Simulation summary

compound, space group, case, method, remark, highest phonon wavenumber at q = 0 (without LO–TO splitting) [1/cm], expt.
orthorhombic ditantalum pentoxide (Ta2O5), Cmmm, "[001], [100] shear strain component = +3%", DFT-PBEsol, without LO-TO splitting, 855, -
wurtzite gallium monophosphide, P63mc, "biaxial ε∥ = +0.75%, (10-10) plane", DFT-PBEsol, without LO-TO splitting, 359, "unstrained GaP (zinc blende, F-43m): highest zone-centre phonon 367.3 cm⁻¹ (300 K, Raman scattering)"
cubic HfPdCu4, F-43m, -, PET-OMat-S (machine-learned potential), without LO-TO splitting, 342, -
PbSe2, I4/mcm, at 1.5 GPa, DFT-PBEsol, without LO-TO splitting, 263, -